Computed values

formula & symmetry & case & method & remark & result & lab value \\
\hline
monoclinic Cr$_3$Se$_4$ & C2/m & +1% uniaxial strain parallel to [010] & MS2 & - & net magnetization 1.43 μB per atom & - \\
wurtzite GaSb & - & - & LDA & - & G$_{VRH}$ 32.23 GPa; Hill Young's modulus E$_H$ 80.46 GPa; elastic modulus C$_{11}$ 102.5 GPa; elastic modulus C$_{12}$ 35.55 GPa; elastic modulus C$_{13}$ 21.65 GPa; elastic modulus C$_{33}$ 116.7 GPa & GaSb (cubic, F-43m): Young's modulus 76 GPa (298 K); GaSb (zincblende, F-43m): shear modulus 35.4 GPa (isotropic polycrystal average) \\
SbVS$_4$ & P3m1 & - & LDA & - & DOS near E$_F$ (about ±0.2 eV) 0.526 states/eV per atom; spin polarization near E$_F$ 38.23 %; largest single-site spin moment (m$_{max}$) 1.024 μ_B & - \\
TiCrN$_2$ & P3m1 & - & PET-OMat-S (machine-learned potential) & without LO-TO splitting & highest Γ-point phonon frequency 564 cm⁻¹ & - \\
antiperovskite Sc$_3$BIn & Pm$\bar{3}$m & - & BLYP & without LO-TO splitting & highest Γ-point phonon frequency 420 cm⁻¹ & - \\
zinc-blende SnGe & - & - & r2SCAN & - & G$_{VRH}$ 36.02 GPa; Hill Young's modulus E$_H$ 88.86 GPa; total energy with respect to the Pmma structure -42.48 meV per atom; ν$_{VRH}$ 0.233; Vickers hardness H$_V$ from an empirical formula 5.439 GPa; isotropic aggregate V$_P$ 4.332 km s⁻¹ & - \\
1T-SnSe$_2$ & - & - & PBE+D3(BJ) & doubtful & static dielectric constant 22.1 & static permittivity 23.2 (in the basal plane, infrared reflectivity) \\
MgCuO₂ & P4mm & using the MgSnO₂ cell parameters & rev-vdW-DF2 & - & mean nearest-neighbour distance 1.967 Å; average Cu-site bond length (4 nearest neighbors) 1.971 Å & - \\
Li$_2$TiTa & Pmm2 & - & SevenNet-l3i5 (machine-learned potential) & without LO-TO splitting & highest Γ-point phonon frequency 442 cm⁻¹ & - \\
Na$_3$LiGe$_4$ & Pnma & - & PBEsol & - & ΔE$_f$ -0.19 eV atom⁻¹ & - \\
HfSn$_2$GeO$_8$ & Pmmm & (100) plane strained biaxially by +1.6%, remaining dimensions unchanged & PBE & - & calculated lowest direct band-gap energy E$_{dir}$ 0.822 eV & - \\
CoP$_3$ skutterudite & - & (111) plane strained biaxially by +1.5%, remaining dimensions unchanged & LDA & - & calculated bandgap 0.00 eV & unstrained CoP3 (Im-3): optical gap 0.45 eV (at an unstated temperature) \\
HfSi$_4$CGe$_4$ & R3m & at 2.5 GPa & r2SCAN & - & DOS near E$_F$ (about ±0.2 eV) 0.437 states/eV per atom & - \\
Ta$_2$ReMoP$_4$ & Pmm2 & - & r²SCAN+rVV10 & - & ΔE$_f$ -0.70 eV atom⁻¹ & - \\
Na$_3$V$_6$N$_{11}$ & P4bm & -2% uniaxial strain parallel to [100] & r²SCAN+D3(BJ) & - & calculated lowest direct band-gap energy E$_{dir}$ 1.431 eV & - \\
C40 CrSi$_2$ & - & - & TPSS & - & calculated bandgap 0.44 eV & band gap 0.35 eV (C40, single crystal) \\
MgHgI$_4$ & P$\bar{4}$m2 & -1.5% (001) biaxial strain & HSE06@PBE & - & calculated lowest direct band-gap energy E$_{dir}$ 2.723 eV & - \\
Rb$_2$PdAgF$_6$ & I4/mmm & - & PBEsol & - & lattice parameter a 6.111 Å; cell length c 8.673 Å; crystallographic density D$_x$ 5.119 g/cm³; mean nearest-neighbour distance 2.269 Å & - \\
Ag2MgC2O6 & R-3 & - & PBEsol & - & ΔE$_f$ -1.36 eV atom⁻¹ & - \\
rutile VO$_2$ & P4$_2$/mnm & - & revTPSS & - & DOS near E$_F$ (about ±0.2 eV) 0.479 states/eV per atom; spin polarization near E$_F$ 99.80 %; largest single-site spin moment (m$_{max}$) 1.068 μ_B & - \\
tetragonal Ruddlesden-Popper Sr$_3$Hf$_2$O$_7$ & - & at 10 GPa & HSE06 & - & calculated lowest direct band-gap energy E$_{dir}$ 5.483 eV & - \\
anti-CdCl2-type Cs$_2$O & - & at 0.5 GPa & PBE+D3 & - & calculated bandgap 1.13 eV & Cs2O (R-3m): band gap 2.1 eV (n-type, approximate) \\
CoAg$_3$ & P$\bar{6}$m2 & -1% (0001) biaxial strain & EAM (force field) & - & volume per atom 15.5 Å3/atom & - \\
HgZnSeTe & R3m & - & MACE-MPA-0 (machine-learned potential) & - & volume per atom 30.2 Å3/atom & - \\